Computed values

tetragonal TaP in I4_1md was studied in PBEsol, where its volume equals 15.5 Å³ per atom. tetragonal Bi2PbZn in P4/mmm was studied in PBEsol, where its volume equals 26.7 Å³ per atom. Within PBEsol, orthorhombic CuCoMo2 in Pmm2 is found to have a volume of 12.9 Å³ per atom. trigonal MoTiS2Te2 in P3m1 was studied in r2SCAN+rVV10, where its volume equals 22.4 Å³ per atom. tetragonal Pd2VTa5 in P-4m2 was studied in PET-OMat-S (machine-learned potential), where its volume equals 16.9 Å³ per atom. tetragonal Co3MoTi4 in P4/mmm was studied in PBEsol, where its volume equals 13.3 Å³ per atom. MnVFeSi in F-43m (1 + 1 superlattice) was studied in LDA (remark: not the ground state), where its volume equals 11.1 Å³ per atom. orthorhombic ZnSiAsP in I2_12_12_1 (1 + 1 superlattice) was studied in PBEsol, where its volume equals 20.0 Å³ per atom. Within r2SCAN, BaSrZn2Si2 in P4mm is found to have a volume of 24.5 Å³ per atom. Within r2SCAN, tetragonal ZnBaSbF in P4/nmm is found to have a volume of 24.2 Å³ per atom. Experiment gives it a volume of 24.08 Å³/atom (293 K, diffraction). ZrTiAl6 in I4mm (1 + 1 superlattice) was studied in r2SCAN+rVV10, where its volume equals 16.3 Å³ per atom. tetragonal SnSr6SiO2 in P4/mmm (2 + 2 superlattice) was studied in MACE-MPA-0 (machine-learned potential), where its volume equals 26.6 Å³ per atom. Within SevenNet-l3i5 (machine-learned potential), rock-salt ZnS in Fm-3m is found to have a volume of 16.8 Å³ per atom. Experiment gives ZnS (P63mc) a volume of 19.81 Å³/atom (diffraction). Within PBEsol, orthorhombic PtFeNb2Ta2 in Cmmm (2 + 2 superlattice) is found to have a volume of 16.3 Å³ per atom. monoclinic Cd2Mg2SSe3 in Cm was studied in HSE06, where its volume equals 26.7 Å³ per atom. Within PET-MAD-S 1.6 (machine-learned potential), tetragonal Ga2Y6CN in P4/mmm (1 + 1 superlattice) is found to have a volume of 22.1 Å³ per atom. Within PET-OMat-S (machine-learned potential), rhombohedral AuPtBa2 in R3m is found to have a volume of 41.1 Å³ per atom. Within r2SCAN, V5Pt in Cmmm is found to have a volume of 13.4 Å³ per atom. trigonal Rh2HfP2 in P-3m1 was studied in r2SCAN, where its volume equals 15.5 Å³ per atom. Within PBEsol+D3, RbAuC2 in P4/mmm is found to have a volume of 25.0 Å³ per atom. Within r2SCAN, orthorhombic MoTi in Pmmm (1 + 1 superlattice) is found to have a volume of 16.2 Å³ per atom. Mg2Zn2Cd2S4TeSe in Cm (1 + 1 superlattice) was studied in MACE-MPA-0 (machine-learned potential), where its volume equals 25.3 Å³ per atom. FrZnAs in P-6m2 was studied in HSE12s, where its volume equals 32.2 Å³ per atom. Within r2SCAN, monoclinic Pt2TiZrSi4 in C2/m (2 + 2 superlattice) is found to have a volume of 15.9 Å³ per atom.